Computed values

Measurements on SnSe (Fm-3m) at ambient pressure find a volume of 27.27 Å³/atom (diffraction). When tin selenide (SnSe) (Fmm2, no. 42) (at a pressure of 1 GPa) is calculated with vdW-DF3-opt2, the atomic volume is 27.8 Å³/atom.